compound	symmetry	case	theory	remark	calculated band gap [eV]	experiment
Mg₂STe	P3m1, no. 156	+2.25% biaxial strain in the (0001) plane, other dimensions held	PBEsol	-	1.5	-
In₃AlAs₂Sb₂	Pmm2, no. 25	+1% uniaxial strain along [010]	HSE06	-	0.3	-
Mg₄InGaBi₂N₈	Pm, no. 6	-	HSE06	-	1.4	-
RbSbTe₂	R3m, no. 160	on the lattice of KSbTe2	r2SCAN	-	0.9	-
Ba₂CaGaO	P4/mmm, no. 123	-	HSE06	-	0.0	-
SnGe2C5	R3m	-	HSE06	-	0.0	-
RhPt2Al4	R-3m	-	optPBE-vdW	-	0.0	-
BaAl₂PtAu	I4mm, no. 107	-	HSE06	-	0.0	-
corundum-type V2O3	R-3c	+2.4% uniaxial strain along [0001]	HSE06	doubtful	1.0	unstrained V2O3 (C2/c): band gap 0.6 eV (at an unstated temperature)
GaAl₃P₃Sb	Pmm2, no. 25	-	GW (G₀W₀@r2SCAN)	-	1.6	-
ScIn₂AlN₄	R3̄m, no. 166	-	LDA	-	1.7	-
CsCa₄As₃	P4/mmm, no. 123	-	evGW0@r2SCAN	-	1.6	-
FePtCu₂	P4mm, no. 99	-	PBEsol+DMFT	-	0.0	-
Al₄NP₃	Amm2, no. 38	-0.75% biaxial strain in the (001) plane	HSE06	-	0.3	-
Au₅In	P6̄2m, no. 189	-	HSE06	-	0.0	-
Sc₂MoAl₅	I4mm, no. 107	-	HSE06	-	0.0	-
In₄GaPAs₄	R3m, no. 160	+3% biaxial strain in the (0001) plane	LAK	-	0.3	-
RbYS2	P63/mmc	+2.25% biaxial strain in the (10-10) plane, other dimensions held	HSE06	-	3.4	RbYS2 (R-3m): band gap 4.04 eV (doped, band edge in photoluminescence excitation)
InTaTe₄	P2/c, no. 13	-	HSE06	-	0.0	-
Cu₄Zn₂SiGeSe₅S₃	P1, no. 1	-	PBEsol	-	0.4	-
BaPtSi₃	I4mm, no. 107	-	HISS+SOC	-	0.0	band gap 0 eV (a metal, no gap)
Fr₂Li₃I₅	C2/m, no. 12	-	HSE06	-	4.6	-
WAsO₄	Amm2, no. 38	-	r2SCAN	-	0.0	-
MgHfPt4Zn2	P4/mmm	-	GAM	-	0.0	-
CdMgSSe	R3m, no. 160	-	LDA	-	1.0	-
Ti₂PtAgAl₂	P6̄m2, no. 187	-	PBEsol+SOC	-	0.0	-
bixbyite Al₂O₃	Ia3̄, no. 206	-	BLYP	-	5.8	Al2O3 (R-3c): band gap 8.8 eV
CsLiTeCl6	P312	-	PBEsol	-	3.1	-
3R-MoSe₂	-	-3% uniaxial strain along [11-20], other dimensions held	rVV10	-	0.8	MoSe2 (R3m): optical gap 1.54 eV (nanostructure, 1 layer, photoluminescence)
Pb₃ZnSe₄	I4̄2m, no. 121	-	PBEsol	-	0.6	-
BaTiN₂	P4/nmm, no. 129	-	GLLB-SC	-	1.7	-
Be₂Zn₃Se₄Te	R3m, no. 160	-	PBEsol+U	-	1.8	-